First-principles data

At the optB88-vdW level, a neutral Ga-on-Al antisite (site 1 of 3) in GaAlNAs (P3m1) (36-atom cell) shows a density of states N(E) averaged over approximately E_F ± 0.4 eV of 0.165 states/eV per atom.
According to vdW-DF, a neutral Te vacancy defect (Vac_Te) (site 2 of 2) in trigonal Cd3SSeTe (P3m1) (36-atom simulation cell, with respect to the elemental phases) (remark: doubtful: it includes the strain energy of another functional's geometry) has a defect formation enthalpy ΔH_f of 0.97 eV.
According to MACE-MPA-0+D3(BJ) (machine-learned potential), SnSi3C4 (P-43m) has a volume of 11.5 Å^3/atom.
According to HSE, a neutral Sb-on-P antisite (Sb_P) in tetragonal Al2PSb (P-4m2) (cell size N_atoms = 32) has a calculated max. energy gap near E_F of 1.335 eV and a calculated HOMO-LUMO energy gap ΔE_HL of 1.335 eV.
According to GGA-PBEsol, N substituting for C (site 2 of 6) in HfSi5C6 (Pm) (1 in 12) (remark: doubtful: it includes the strain energy of another functional's geometry) has an energy of substitution of -0.87 eV.
At the GGA-PBEsol level, a (10-10) film of CaGa2 (about 8 Å thick) shows an electron work function of 4.54 eV.
At the GGA-PBEsol level, an atomically thin sheet of tetragonal FeSe (P4/nmm) (3 layers thick) (remark: doubtful) shows an electron work function of 4.38 eV. Measurements on FeSe (P4/nmm) find a work function of 5.05 eV (on the (001) face, by laser photoemission, on a cleaved crystal).
According to PET-OMat-S (machine-learned potential), As substituting for P (next to 6 Mn and 3 Ni) in MnNiP (P-62m) (1 in 9) has an energy of substitution of 0.97 eV.
At the PBE0+D3(BJ) level, TiGeO4 (Cmmm) shows a calculated electronic band gap of 3.68 eV.
According to GGA-PBEsol, the (100) surface of orthorhombic MgSiN2 (Pna21) (10.6 Å film) has an ionization potential (IP) of 4.84 eV.
According to TPSS, the (10-10) hexagonal CdS surface (P63mc) (10.9 Å thick layer) (remark: doubtful: it includes the strain energy of another functional's geometry) has a surface energy γ of 0.40 J/m².
According to PBE+D3(BJ), a Sb substitutional on Se (Sb_Se) (site 3 of 4) in monoclinic Se8Sn3Ti (C2/m) (Sb doping level: 12.5%) has a lattice parameter a of 23.36 Å, a unit-cell edge length b of 3.786 Å, a lattice constant c of 7.170 Å, an average distance from the dopant site to its 3 nearest neighbors of 2.795 Å and a ΔV_atom/V_atom of 3.691 %.
According to r²SCAN, wurtzite AgBr (P63mc) has a lattice parameter a of 4.447 Å and a lattice constant c of 7.115 Å.
At the LDA level, the (11-20) surface of NiZnGaBi (P3m1) (8.1 Å film) shows a density of states N(E) averaged over approximately E_F ± 0.2 eV of 0.496 states/eV per atom.
According to PET-OMat-S (machine-learned potential), Mg3CdMnZnO6 (Cm) has a Hill shear modulus of 36.48 GPa, a Young's modulus (Voigt–Reuss–Hill average) of 98.44 GPa, a maximum zone-centre phonon frequency ω_max of the modelled cell of 596.6 cm-1 and a ΔH_mix relative to Mg3CdZn2O6 (Cm) and Mg3CdMn2O6 (Cm) of -1.569 meV/atom.
According to vdW-DF, LuScSiGeO7 (P1) (remark: doubtful) has a hole eff. mass (directional harmonic avg.) of 3.008 m_0.
According to GGA-PBEsol, a neutral Co-on-Mn antisite (Co_Mn) in tetragonal B2CoMn (I-4m2) (cell size N_atoms = 32) has an average outward breathing displacement of the defect's nearest neighbours of 0.002 Å and a maximum host-atom displacement of 0.018 Å.
At the PET-OMat-S (machine-learned potential) level, the (010) orthorhombic Ge2NiPt surface (Pmc21) (18.2 Å thick layer) shows a surface energy γ of 1.44 J/m².
At the MACE-MPA-0 (machine-learned potential) level, a S substitutional on N (S_N) (site 1 of 2) in trigonal NNbTa (P31m) (sublattice concentration 1/9) shows an energy of substitution of 2.03 eV.
According to PET-OMAD-S (machine-learned potential), the (110) surface of chalcopyrite CuInS2 (I-42d) (7.8 Å film) has a surface energy γ of 0.46 J/m².
At the r²SCAN level, the (111) surface of alpha-AuTi3 (Pm-3m) (7.0 Å film) shows a density of states N(E) averaged over approximately E_F ± 0.2 eV of 1.315 states/eV per atom.
According to SevenNet-l3i5 (machine-learned potential), cubic Hg4SeTe3 (P-43m) has a volume of 35.5 Å^3/atom.
At the r²SCAN+D3(BJ) level, AlIn2Ga3As6 (Cm) (remark: doubtful: it includes the strain energy of another functional's geometry) shows a ΔH_mix relative to InGaAs2 (R3m) and AlGaAs2 (R3m) of -2.777 meV/atom.
According to LDA, PdPt5Ge3 (Amm2) has a ρ of 16.13 g/cm^3, an average distance from each atom to its closest neighbor of 2.479 Å, a lattice parameter a of 3.428 Å, a unit-cell edge length b of 11.70 Å, a lattice constant c of 6.672 Å and a mean interatomic distance between palladium and its 4 nearest neighbouring atoms of 2.479 Å.